First-principles data

Calculations on wurtzite AlAs (lattice fixed to that of GaAs) with PET-OMat-S (machine-learned potential) yield a Hill shear modulus of 40.99 GPa, a Young's modulus E in the Hill approximation of 101.7 GPa, an elastic modulus C11 of 125.8 GPa, an elastic modulus C12 of 42.82 GPa, an elastic modulus C13 of 28.43 GPa and an elastic modulus C33 of 137.9 GPa. When unstrained AlAs (F-43m) is measured, the shear modulus is 42.4 GPa and the Young's modulus is 116 GPa.
Calculations on PdPtNi6 (space group P4/mmm) with PET-OMat-S (machine-learned potential) yield an average volume per atom of 12.1 Å^3/atom.
Calculations on NiPS3 (space group C2/m) (+2% (001) biaxial strain) with PBE+D3(BJ) yield a theoretical E_gap of 0.48 eV. Measurements on unstrained NiPS3 (C2/m) find a band gap of 1.6 eV.
Calculations on CdZnSSe (space group P3m1) (lattice fixed to that of HgZnSSe) with AM05 yield a theoretical E_gap of 1.07 eV. Experimentally, Cd0.5Zn0.5S0.5Se0.5 (wurtzite, P63mc) has a band gap of 2.43 eV (film, 300 K, optical transmission).